When the (110) surface of zinc-blende ZnS (F-43m) (5.8 Å film) is calculated with GGA-PBE, the CBM depth below vacuum is 3.60 eV. Experiment gives it an electron affinity of 3.8 eV ((110) face, photoemission ionisation energy minus band gap).